First-principles data

SbTeCl in P63mc
functional: DFT-LDA
average volume per atom: 28.9 Å^3/atom

Pb4GaZn3Mn4 in Amm2
functional: DFT (r2SCAN)
remark: not the ground state
average volume per atom: 20.1 Å^3/atom

InAlPAs in Pmm2
functional: DFT (PBEsol)
average volume per atom: 24.0 Å^3/atom

W3P2N in R32
functional: DFT-LDA
average volume per atom: 12.7 Å^3/atom

Ag2MgSrSi2 in P-3m1
functional: hybrid DFT (HSE06)
average volume per atom: 20.9 Å^3/atom

AlB3N3As in Cm
functional: DFT (r2SCAN)
average volume per atom: 10.5 Å^3/atom

HP3-SiS2, +2.25% uniaxial strain along [110]
functional: DFT (r2SCAN)
average volume per atom: 22.5 Å^3/atom
expt.: unstrained SiS2 (I-42d): volume 21.34 Å³/atom (diffraction)

Pb2CaSrTeSe2S in Pm
functional: hybrid DFT (HSE06)
average volume per atom: 29.8 Å^3/atom